With an estimate of Ce³⁺'s light (r2SCAN+U ΔSCF and a learned potential's force constants), we obtain for Ba2Ca3Si2N6 [C2/c] an estimated Stokes shift of Ce³⁺ of 0.61 eV and an estimated width of each of Ce³⁺'s two emission bands at 300 K of 324 meV.

Calculations on CaGdLuO4 [Pnma] with an estimate of Ce³⁺'s light (PBEsol ΔSCF and a learned potential's force constants) yield an estimated Stokes shift of Ce³⁺ of 0.32 eV and an estimated width of each of Ce³⁺'s two emission bands at 300 K of 240 meV.

With an estimate of Ce³⁺'s light (r2SCAN+U ΔSCF and a learned potential's force constants), we obtain for olivine-type Ca2SiSe4 an estimated Stokes shift of Ce³⁺ of 0.32 eV and an estimated width of each of Ce³⁺'s two emission bands at 300 K of 218 meV.

Calculations on Li2CaMgAl2N4 [Pc] with an estimate of Ce³⁺'s light (r2SCAN+U ΔSCF and a learned potential's force constants) yield an estimated Stokes shift of Ce³⁺ of 0.21 eV and an estimated width of each of Ce³⁺'s two emission bands at 300 K of 202 meV.

Calculations on LaLuO3 [Ibca] with an estimate of Ce³⁺'s light (r2SCAN+U ΔSCF and a learned potential's force constants) yield an estimated Stokes shift of Ce³⁺ of 0.50 eV and an estimated width of each of Ce³⁺'s two emission bands at 300 K of 305 meV.

Calculations on Ba2CaZrH2O4 [P4/mbm] with an estimate of Ce³⁺'s light (r2SCAN+U ΔSCF and a learned potential's force constants) yield an estimated Stokes shift of Ce³⁺ of 0.59 eV and an estimated width of each of Ce³⁺'s two emission bands at 300 K of 394 meV.

Calculations on YOI (yttrium oxide iodide) [P4/nmm] with an estimate of Ce³⁺'s light (PBEsol ΔSCF and a learned potential's force constants) yield an estimated Stokes shift of Ce³⁺ of 0.13 eV and an estimated width of each of Ce³⁺'s two emission bands at 300 K of 144 meV.

With an estimate of Ce³⁺'s light (PBEsol ΔSCF and a learned potential's force constants), we obtain for SrCa2Al2N4 [Cc] an estimated Stokes shift of Ce³⁺ of 0.29 eV and an estimated width of each of Ce³⁺'s two emission bands at 300 K of 223 meV.